Nb<sub>5</sub>GaSb<sub>2</sub> [I4/mcm, #140] by r²SCAN → V/N 18.3 Å³ per atom
Ni<sub>2</sub>Sc<sub>5</sub>SbO<sub>12</sub> [I2<sub>1</sub>2<sub>1</sub>2<sub>1</sub>, #24] by r2SCAN+U+rVV10 → V/N 11.5 Å³ per atom
diiron nitride [Pbcn, #60] by GGA-PBEsol → V/N 8.9 Å³ per atom; vs measured: Fe2N (P-31m): volume = 9.75 Å³/atom (diffraction)
Dy<sub>2</sub>PdGeO<sub>6</sub> [P-1, #2] by r²SCAN → V/N 13.2 Å³ per atom
Ti2TcIr [Fm-3m] by r²SCAN → V/N 14.7 Å³ per atom
Hf<sub>2</sub>Mn<sub>3</sub>Co [P6<sub>3</sub>/mmc, #194] by r²SCAN → V/N 15.4 Å³ per atom
Na<sub>15</sub>CaIn<sub>4</sub>O<sub>9</sub>F<sub>11</sub> [Pm, #6] by r²SCAN → V/N 12.3 Å³ per atom
bismuth phosphate [C2/c, #15] by r²SCAN → V/N 11.8 Å³ per atom; vs measured: BiPO4 (P21/m): volume = 13.44 Å³/atom (diffraction)
Rb<sub>6</sub>Cu<sub>4</sub>Pd<sub>5</sub>S<sub>12</sub> [C2/m, #12] by r2SCAN+rVV10 → V/N 23.8 Å³ per atom
AuRuF<sub>7</sub> [C2/m, #12] by r2SCAN+rVV10 → V/N 15.8 Å³ per atom
NbFeB<sub>2</sub> [Pnma, #62] by r²SCAN → V/N 10.1 Å³ per atom
CdPb<sub>2</sub>As<sub>2</sub> [R-3m, #166] by r2SCAN+rVV10 → V/N 26.8 Å³ per atom
ScIn<sub>3</sub>Se<sub>6</sub> [P2<sub>1</sub>/m, #11] by r2SCAN+rVV10 → V/N 26.4 Å³ per atom
TiTaN<sub>3</sub> [Pnma, #62] by r²SCAN → V/N 9.5 Å³ per atom
BiScIrO<sub>6</sub> [Pna2<sub>1</sub>, #33] by r2SCAN+rVV10 → V/N 12.4 Å³ per atom
tellurium monoxide [P4<sub>2</sub>/mnm, #136] by r2SCAN+rVV10 → V/N 24.6 Å³ per atom